DFT-r2SCAN gives gadolinium oxytelluride (Gd2O2Te) [P-3m1, No. 164] an atomic volume of 19.8 Å³/atom. Experimentally, Gd2O2Te (I4/mmm) has a volume of 19.67 Å³/atom (diffraction).